First-principles data

Calculations on orthorhombic KNaAu2S2 (space group Amm2) with HSE06 hybrid DFT yield a volume of 27.1 Å³ per atom.
With HSE06 hybrid DFT, we obtain for MgZnO2 (space group I-42d) a volume of 11.9 Å³ per atom.
With PET-OMat-S+D3(BJ) (machine-learned potential), we obtain for triclinic V2O5 (space group P-1) (-1% uniaxial strain along [100]) a volume of 13.1 Å³ per atom. Experiment gives unstrained V2O5 (Pmmn) a volume of 12.91 Å³/atom (diffraction).
Calculations on tetragonal V2Cu3 (space group I4/mmm) with MACE-MPA-0 (machine-learned potential) yield a volume of 12.5 Å³ per atom.
With PET-OMAD-S (machine-learned potential), we obtain for AuIn (space group I41/amd) a volume of 19.7 Å³ per atom.
With DFT-LDA, we obtain for orthorhombic MgZnSe2 (space group Pmn2_1) a volume of 24.1 Å³ per atom.
With PET-OMat-S (machine-learned potential), we obtain for L12 TiAl3 (space group Pm-3m) a volume of 15.8 Å³ per atom.
Calculations on tetragonal Ag5In (space group P4/mmm) with r2SCAN meta-GGA yield a volume of 18.2 Å³ per atom.
Calculations on cubic perovskite LaFeO3 with TM (remark: doubtful) yield a volume of 11.3 Å³ per atom. Experiment gives LaFeO3 (Pnma) a volume of 12.10 Å³/atom (50 K, diffraction).
Calculations on HfPtS4 (space group C2/m) with PET-OMat-S+D3(BJ) (machine-learned potential) yield a volume of 19.7 Å³ per atom.
With optB88-vdW, we obtain for vulcanite CuTe (+4.5% biaxial strain in the (001) plane) a volume of 25.0 Å³ per atom. Experimentally, unstrained CuTe (Pmmn) has a volume of 21.37 Å³/atom (diffraction).
With r2SCAN meta-GGA, we obtain for tetragonal CaAuMnSi2 (space group I-4m2) a volume of 18.3 Å³ per atom.